Calculated properties

CuCdBeAlTe4 [I-4] by HSE06 -> calculated least direct gap 2.51 eV
Tl2GeTa2O4(BO4)(AsO4) [P212121] by HSE06 -> calculated least direct gap 5.21 eV, calculated band gap with spin-orbit coupling 5.08 eV
SrPd3O4 [Pm-3n] by HSE06 -> calculated least direct gap 0.32 eV, density 7.94 g/cm³, energy above competing phases -47 meV/atom [experiment: band gap 0.22 eV (cubic NaPt3O4-type, ceramic, transport measurements)]
cubic (SF3)(BF4) [P213], no spin by r2SCAN+rVV10 -> calculated least direct gap 6.47 eV
orthorhombic Li2O2 [Pnnm] by HSE06 -> calculated least direct gap 5.78 eV [experiment: Li2O2 (P63/mmc): optical gap 3.0 eV (powder, 295 K, UV/Vis diffuse reflectance)]
Cs3VSe4 [Pnma] by HSE06 -> calculated least direct gap 2.40 eV, calculated band gap with spin-orbit coupling 2.36 eV
defect chalcopyrite MnGa2S4 by HSE06 -> calculated least direct gap 3.52 eV [experiment: band gap 3.47 eV (single crystal, in the basal plane, spectroscopic ellipsometry)]
tetragonal ReOs2GaGe4 [P-4n2] by HSE06 -> calculated least direct gap 1.63 eV
triclinic Ca4CrIrV2O12 [P-1] by r2SCAN+U -> calculated least direct gap 0.59 eV
CaLaO(O2)F [Cm] by HSE06 -> calculated least direct gap 5.40 eV
cubic LiTiCoSi [F-43m] by HSE06 -> calculated least direct gap 2.42 eV
paracelsian (BaAl2Si2O8) by HSE06 -> calculated least direct gap 6.71 eV, calculated band gap with spin-orbit coupling 6.70 eV